{"formula": "cubic RuSeS", "sg": "P2_13", "xc": "r2SCAN", "density [g/cm³]": 7.21, "energy above competing phases [meV/atom]": 18, "cohesive energy [eV/atom]": 4.52}
{"formula": "cubic Sr24Hf3GeO32", "sg": "Pm-3m", "xc": "r2SCAN", "energy of formation [eV per atom]": -3.1}
{"formula": "tetragonal CdSn2As2", "sg": "I4_1/amd", "case": "(001) slab", "xc": "r²SCAN+rVV10", "surface energy [J/m²]": 0.6}
{"formula": "CuMg2InSe4", "sg": "I-42m", "xc": "DD-r²SCANH with spin-orbit coupling", "excess of the least direct gap over the band gap by DD-r2SCANH [eV]": 0.00}
{"formula": "cubic Ni4TiGeO8", "sg": "F-43m", "xc": "r²SCAN+U+rVV10", "largest atomic moment [μB]": 1.69, "magnetisation [T]": 0.00, "lead of parallel spins over the best other order [meV per magnetic atom]": -2}
{"formula": "Sr2PdO3", "sg": "Immm", "xc": "r2SCAN", "net moment [μB per atom]": 0.0}
{"formula": "tetragonal Zr2TcAl", "sg": "P4/mmm", "case": "(001) slab", "xc": "r2SCAN", "surface energy [J/m²]": 1.8}
{"formula": "rhombohedral Ti15WS32", "sg": "R-3m", "xc": "r2SCAN", "density [g/cm³]": 3.40, "energy above competing phases [meV/atom]": 40, "cohesive energy [eV/atom]": 5.02, "states at Fermi level [per eV per atom]": 0.18}
{"formula": "M-fergusonite DyTaO4", "xc": "the study of doping limits (r²SCAN, against HSE06's band edges)", "n-type doping limit below the conduction-band bottom [eV]": 0.45, "p-type doping limit above the valence-band top [eV]": 1.13}
{"formula": "thiogallate-type CdAl2S4", "case": "start: r²SCAN", "lab value": "band gap = 3.94 eV (single crystal, 85 K, transmittance and reflectance)", "xc": "GW (G₀W₀@r²SCAN)", "calculated band gap [eV]": 4.6}
{"formula": "perovskite SrVO3", "case": "(211) slab", "xc": "r2SCAN", "work function [eV]": 3.9}
{"formula": "hexagonal Ba3PbSn12O16", "sg": "P-6", "case": "(21-30) slab", "xc": "r2SCAN", "surface energy [J/m²]": 0.5}
{"formula": "tetragonal Ba3ZnON2", "sg": "P4/mmm", "xc": "HSE06", "calculated least direct gap [eV]": 1.25, "calculated band gap with spin-orbit coupling [eV]": 1.15}
{"formula": "monoclinic Sc6SbSe5", "sg": "C2/m", "xc": "r2SCAN", "density [g/cm³]": 5.13, "energy above competing phases [meV/atom]": 41, "cohesive energy [eV/atom]": 4.96, "states at Fermi level [per eV per atom]": 0.55}
{"formula": "layered perovskite K2SrTa2O7", "lab value": "volume = 14.42 Å³/atom (diffraction)", "xc": "r2SCAN", "volume [Å³ per atom]": 14}
{"formula": "Tb2FeCo2", "sg": "Cmce", "xc": "r2SCAN", "density [g/cm³]": 9.09, "energy above competing phases [meV/atom]": 64, "states at Fermi level [per eV per atom]": 0.70}
{"formula": "cubic Y3CuO6", "sg": "Ia-3", "xc": "r2SCAN", "bulk modulus [GPa]": 138}
{"formula": "Ca15CdAl24O52", "sg": "R3m", "xc": "r2SCAN", "density [g/cm³]": 2.68, "energy above competing phases [meV/atom]": 40, "cohesive energy [eV/atom]": 6.13}
{"formula": "LaLu3S6", "sg": "P21/m", "xc": "HSE06", "volume [Å³ per atom]": 23}
{"formula": "CsNaS3", "sg": "Cmc21", "xc": "HSE06", "calculated least direct gap [eV]": 2.58, "calculated band gap with spin-orbit coupling [eV]": 2.52}
{"formula": "L12 CrPd3", "case": "(111) slab", "xc": "r2SCAN", "work function [eV]": 4.8}
{"formula": "La3Ga5ZrO14", "sg": "P321", "xc": "r²SCAN+U ΔSCF, scaled to measurement", "estimated energy of Ce³⁺'s lowest 4f-5d absorption [eV]": 3.60}
{"formula": "rhombohedral Mg3TeO6", "sg": "R-3", "xc": "DD-RSH-CAM with spin-orbit coupling", "calculated excess of the least direct gap over the band gap by DD-RSH-CAM [eV]": 0.19}
{"formula": "Sr2ZnMoO6", "sg": "P21/c", "case": "(10-2) surface", "xc": "r2SCAN", "surface energy [J/m²]": 1.0}